Measurements on CdP2 (P43212) find a band gap of 2.02 eV (single crystal, 293 K). When tetragonal CdP2 is calculated with HSEsol, the theoretical band gap is 2.08 eV.
Experimentally, Gd2O3 (C2/m) has an optical gap of 5.1 eV (roughly, at an unstated temperature, by electron energy-loss spectroscopy, on a thinned polycrystal). We ran HSE06 hybrid DFT on monoclinic Gd2O3 (space group C2/m, monoclinic) and found that its theoretical band gap is 5.29 eV.
When Rb2LiGaF6 (space group R-3m, rhombohedral) is calculated with HSE06 hybrid DFT, the theoretical band gap is 9.02 eV.
We ran DFT (PBEsol) on B2 YAl and found that its theoretical band gap is 0.00 eV.
When Cu3GeP7 (space group P21/m, monoclinic) is calculated with HSE06 hybrid DFT, the theoretical band gap is 0.67 eV.
We ran HSE06 hybrid DFT on CuGa3(NO2)4(NO3)16 (space group C2, monoclinic) and found that its theoretical band gap is 2.11 eV.
When TmAuW2O8 (space group Pmmn) (no spin) is calculated with HSE06 hybrid DFT (remark: 4f levels left out), the theoretical band gap is 4.54 eV.
When Sc2Te3 (space group Fddd, orthorhombic) is calculated with HSE06 hybrid DFT, the theoretical band gap is 0.70 eV.
When MnGe2Se4 (space group Cc, monoclinic) is calculated with HSE06 hybrid DFT, the theoretical band gap is 2.17 eV.
When Rb2PtC2 (space group P-3m1, trigonal) is calculated with r2SCAN+rVV10, the theoretical band gap is 1.22 eV.
As measured, GaAs (F-43m) has a band gap of 1.43 eV (zincblende). When GaAs is calculated with HSE06 hybrid DFT, the theoretical band gap is 1.45 eV.
We ran HSE06 hybrid DFT on Ca3CdSe4 (space group P-43m, cubic) and found that its theoretical band gap is 3.14 eV.
When Mn2Co3Ge (space group P-3m1, trigonal) is calculated with r2SCAN meta-GGA, the theoretical band gap is 0.00 eV.
We ran PBE0 on Zr15WO32 (space group I-42m, tetragonal) and found that its theoretical band gap is 3.42 eV.
When LiNO2·H2O (space group P21/c) is calculated with DD-r2SCANH, the theoretical band gap is 8.04 eV.
When Mg2CdZn2Te5 (space group I-4m2, tetragonal) is calculated with G0W0 with spin-orbit coupling, the theoretical band gap is 2.45 eV.
We ran HSE06 hybrid DFT on Lu2GeO5 (space group C2/c) and found that its theoretical band gap is 5.58 eV.
When HgBe2Se3 (space group Fdd2) is calculated with G0W0 with spin-orbit coupling, the theoretical band gap is 2.79 eV.
We ran r2SCAN meta-GGA on Sc5Al (space group Cmcm, orthorhombic) and found that its theoretical band gap is 0.00 eV.
When Cu8In7AlSe8S8 (space group C2, monoclinic) is calculated with r2SCANh, the theoretical band gap is 1.08 eV.
We ran HSE06 hybrid DFT on Sc2SeS2 (space group Fddd, orthorhombic) and found that its theoretical band gap is 1.53 eV.
When BaHgO2 (space group R-3m, rhombohedral) is calculated with HSE06+D3, the theoretical band gap is 3.98 eV.
Experiment gives Ag2MoO4 (Fd-3m) an optical gap of 3.38 eV (the highest of five samples, the lowest being 3.30 eV, at an unstated temperature, by diffuse reflectance, on a powder). We ran HSE06 hybrid DFT on cubic Ag2MoO4 and found that its theoretical band gap is 3.59 eV.
We ran an optimally tuned hybrid with spin-orbit coupling on MgZnSnO4 (space group P4322) and found that its theoretical band gap is 5.02 eV.